Te in C2
functional: PBE
atomic volume: 34.5 Å^3/atom
measured: Te (P3221): volume = 33.77 Å³/atom (diffraction)

cubic LiI
functional: PBE
atomic volume: 27.2 Å^3/atom
measured: volume = 27.00 Å³/atom (diffraction)

ZrTiNbN3 in Imm2, (010) facet, 4.4 Å thick layer
functional: WC
mean density of states in a window of roughly ±0.2 eV centred on E_F: 0.469 states/eV per atom

Ti2RuCN2 in Imm2
functional: r2SCAN
atomic volume: 9.9 Å^3/atom

CdAlGaS4 in I-4
functional: PET-OMAD-S (machine-learned potential)
K_0: 41 GPa

Ga8Se7S in P1, neutral gallium vacancy (site 7 of 8), 32-site supercell, all Δμ = 0 relative to the elemental phases
functional: PBE+D3
remark: doubtful: it includes the strain energy of another functional's geometry
formation enthalpy: 2.28 eV

alpha-quartz GeO2 in P3121
functional: MACE-MPA-0 (machine-learned potential)
elastic constant C44: 32.00 GPa
Poisson's ratio (Hill): 0.239
polycrystalline longitudinal sound velocity: 4.342 km s⁻¹
isotropic aggregate V_S: 2.544 km s⁻¹
Debye temperature derived from elastic moduli: 345.5 K
measured: C44 = 38.6 GPa (single crystal, Brillouin scattering), longitudinal speed of sound = 4.1 km/s (α-quartz, polycrystal), transverse speed of sound = 2.55 km/s (α-quartz, polycrystal); GeO2 (amorphous): Poisson's ratio = 0.192, Debye temperature = 307 K (from elastic constants, sound velocities)

YNiO3 in Pnma
functional: HSE06
calculated gap between the highest occupied and lowest unoccupied levels: 0.000 eV
maximum site-projected spin moment: 1.164 μB
measured: YNiO3 (phase not stated): ordered moment = 1.4 μB (for Ni, Ni2+ site, expanded octahedra, neutron diffraction)